First-principles data

ordered Sn0.5Si0.5O2 in Cmmm, #65, -1% biaxial strain in the (001) plane
functional: r2SCAN
remark: without LO-TO splitting
maximum zone-center phonon frequency (no LO-TO splitting): 879 cm^-1

MgSnAs2 in R3m
functional: r2SCAN
remark: doubtful
heat of formation: -0.4 eV/atom

GeBi2S2Te2 in Imm2, #44
functional: PET-OMat-S (machine-learned potential)
lowest zone-centre optic mode frequency (negative when imaginary): -100.7 cm^-1

CoNiB in Fmmm
functional: WC
net magnetization: 0.0 Bohr magnetons per atom

fcc titanium
functional: PET-OMat-S (machine-learned potential)
volume: 17 Å^3/atom
experiment: Ti (P63/mmc): volume = 17.66 Å³/atom (diffraction)

hexagonal Sb2Te in P-3m1, #164
functional: LDA
remark: doubtful
N(E) within ~0.2 eV of EF: 0.087 states/eV per atom

ordered Ga0.5Al0.5Sb in P-4m2, #115
functional: PBEsol
relative energy vs. the Cm polymorph: -5.48 meV atom⁻¹

Pt4S3Se5 in P3m1
functional: LDA
N(E) within ~0.4 eV of EF: 0.195 states/eV per atom

ordered Zr0.5Ti0.5SSe, atomically thin sheet, +2% uniaxial strain along a shortest lattice vector
functional: PBEsol
workfunction: 5.5 eV

nevskite (bismuth monoselenide)
functional: GFN1-xTB (tight binding)
volume: 27 Å^3/atom
experiment: BiSe (Fm-3m): volume = 26.87 Å³/atom (diffraction)

Li2FeTe2 in P-4m2, -1% biaxial strain in the (001) plane
functional: PBE
remark: not the ground state
net magnetization: 0.8 Bohr magnetons per atom

Li2TaNbO6 in R3, +3.6% uniaxial strain along [0001]
functional: PBEsol
average transverse strain: -0.957 %